formula; symmetry; case; functional; remark; result; measured
Te2SeSO8; Cm; -0.8% uniaxial deformation along [100]; r²SCAN; -; electron band mass 0.57 m_e; -
Pd2FeCo; Imm2; -; SOGGA; -; "average DOS within approximately ±0.2 eV of the Fermi level 0.957 states/eV per atom; Fermi-surface average of vF 2.566 10⁵ m/s; spin polarisation near the Fermi level -69.99 %; maximum spin magnetic moment on a single atom 2.950 μ_B"; -
Zn5CdSSe5; P3m1; -; GGA-PBEsol; -; "second-order elastic constant C33 121.9 GPa; second-order elastic constant C44 21.34 GPa; ν_VRH 0.324; longitudinal wave speed cL in a polycrystal 4.329 km s⁻¹; polycrystalline shear wave velocity 2.210 km s⁻¹; Debye temperature ΘD from the average sound velocity 260.3 K"; -
Hf4Ca3SrSb8; R-3m; 6 GPa; r²SCAN; -; average DOS within approximately ±0.4 eV of the Fermi level 0.193 states/eV per atom; -
Al3Rh2Fe; P4/mmm; -; HSE; doubtful: the average over energy may be far from the value at the Fermi level itself, and can even change the other way; average DOS within approximately ±0.2 eV of the Fermi level 0.165 states/eV per atom; -
SO2; Aea2; at 1 GPa; G0W0+BSE; -; "electron–hole binding energy of the lowest direct excitonic state 3.614 eV; energy of the first bright exciton 3.586 eV; BSE refractive index at 589 nm 1.587"; SO2 (Aea2): refractive index 1.48 (film, at 670 nm, 85 K, two-angle laser interferometry)
AlZr7N2; Fm-3m; -; HSE; -; calculated Eg 0.00 eV; -
Rh2YB2C; I4/mmm; -; HSE12; -; lowest zone-centre optic mode frequency (negative when imaginary) 111.2 cm^-1; -
Ti4Zr2GeAs2; Amm2; (001)-plane biaxial strain: +1%; GGA-PBEsol; -; calculated Eg 0.00 eV; -
NiInGaTe4; I-4; -; MACE-MPA-0 (machine-learned potential); without LO-TO splitting; top zone-centre optical mode 211 cm^-1; -
ZnNiZrSi2; I-4m2; -; TM; -; V/N 14.2 Å^3/atom; -
Ti2CrPt9; P4/mmm; -1% biaxial strain in the (110) plane; r²SCAN; -; total magnetic moment per atom 0.28 μB per atom; -
Pb2MoO5; I4mm; -; HSE; -; "volumetric mass density 6.276 g/cc; mean nearest-neighbour distance 1.965 angstrom; unit-cell parameter a 5.820 angstrom; unit-cell edge length c 9.223 angstrom; average nearest-neighbor distance at the 4-coordinate Pb site 2.369 angstrom"; Pb2MoO5 (C2/m): density 7.1 g/cm³ (single crystal)
MnRu2; P-3m1; -; HISS; not the ground state; "average DOS within approximately ±0.2 eV of the Fermi level 0.638 states/eV per atom; spin polarisation near the Fermi level -17.32 %; maximum spin magnetic moment on a single atom 4.026 μ_B"; -
SbSe2; Pa-3; -; LDA; -; average DOS within approximately ±0.4 eV of the Fermi level 0.828 states/eV per atom; -
Mn2SbBi; R-3m; -; PET-OMat-S (machine-learned potential); -; formation enthalpy 0.24 eV/atom; -
PtZnY2O6; C2/m; -; HSE; -; formation enthalpy -2.32 eV/atom; -
Co2Cu3Ni3; Pm; -; EAM (force field); without LO-TO splitting; top zone-centre optical mode 306 cm^-1; -
RaO; P6_3mc; -; PET-MAD-S 1.6 (machine-learned potential); -; Debye temperature ΘD from the average sound velocity 75.46 K; -
SnY4Te4; C2/m; (100)-plane biaxial strain: -0.75%; MACE-MPA-0 (machine-learned potential); -; V/N 32.9 Å^3/atom; -
BeCd3Te4; R3m; -; HSE; -; V/N 32.1 Å^3/atom; -
Al5Rh4Ti; P4/mmm; -; PET-OMAD-S (machine-learned potential); without LO-TO splitting; top zone-centre optical mode 385 cm^-1; -
elpasolite ScNaCs2Cl6; -; (001)-plane biaxial strain: +2%; HSE; doubtful; reciprocal of the direction-averaged inverse hole effective mass 1.869 m_e; -
Ga2CdGeAs4; I-42m; -; r²SCAN; -; calculated smallest valence-to-conduction band gap at the same k-point 0.419 eV; -